DFT results

Within DFT (PBEsol), F6MnZn in P312, No. 149 is found to have a G_VRH of 34.67 GPa, an isotropic Young's modulus in the Voigt–Reuss–Hill (VRH) scheme of 89.32 GPa, a single-crystal elastic constant C11 of 102.1 GPa, a single-crystal elastic constant C12 of 43.25 GPa, a single-crystal elastic constant C13 of 53.78 GPa and a single-crystal elastic constant C33 of 137.1 GPa. Within mBEEF, Hf2O8SiZr in P-42m, No. 111 is found to have a theoretical VBM–CBM gap of 4.46 eV. Hf5Al4 in P63/mcm was studied in optB88-vdW (remark: doubtful: it includes the strain energy of another functional's geometry), where its ΔHf equals -0.39 eV atom⁻¹. C18H10Br2N2 in P21/c, No. 14 was studied in HSE06+D3 (remark: doubtful), where its electron effective mass m* equals 3.32 m0. As measured, Se2W (P63/mmc) at ambient pressure has a volume of 20.26 Å³/atom (diffraction). Se2W in P-6m2, No. 187 (at 8 gigapascals) was studied in rev-vdW-DF2, where its average volume per atom equals 19.8 Å³ per atom. C4H12Si in Pnma (at 6 GPa) was studied in rVV10, where its mh* (harmonic average over directions) equals 1.390 m0. Experiment gives unstrained AlKO2 (Pbca) a volume of 14.35 Å³/atom (diffraction). AlKO2 in Pbca, No. 61 (+0.8% (001) biaxial strain) was studied in DFT (r2SCAN), where its average volume per atom equals 14.4 Å³ per atom. Within rev-vdW-DF2, IrCu4Ag4 in I4/mmm is found to have a N(E) within ~0.2 eV of EF of 0.395 states/eV per atom. chalcopyrite CuGaTe2 in I-42d (-1.5% uniaxial strain along [100]) was studied in hybrid DFT (HSE06), where its average volume per atom equals 27.5 Å³ per atom. Au2Br5K3 in I4/mmm, No. 139 was studied in DFT (PBEsol), where its average volume per atom equals 28.9 Å³ per atom. Within MS-B86bl, AlCu2Rh2Ti3 in Pmm2, No. 25 is found to have an optical reflectivity at a wavelength of 589 nm of 53.73 %, a refractive index at 589 nm of 3.170, a k (589 nm) of 3.164, a refractive index at 193 nm of 1.362 and a k (193 nm) of 2.127. RbH3Cu2S2O10 in C2/m (on the lattice of KH3Cu2S2O10) was studied in hybrid DFT (HSE06), where its net magnetization equals 0.11 Bohr magnetons per atom. Cu2Se5Sr2Zr in C2/m, No. 12 was studied in hybrid DFT (HSE06), where its theoretical VBM–CBM gap equals 0.70 eV. Within MN15, Ba2CuInO3S in P4/nmm, No. 129 (+3% [110]/[001] shear strain) (remark: doubtful: the cells may differ in a second way, such as a distortion that only some of them made, so their differences needn't come from the stated change) is found to have a theoretical VBM–CBM gap of 3.37 eV. MgZnO2 in Pna21 was studied in DFT (LDA), where its ΔE relative to the Pm configuration equals -0.735 meV atom⁻¹. Within HISS, Cu5Ni in Cmmm, No. 65 (at 10 gigapascals) is found to have a N(E) within ~0.2 eV of EF of 0.210 states/eV per atom.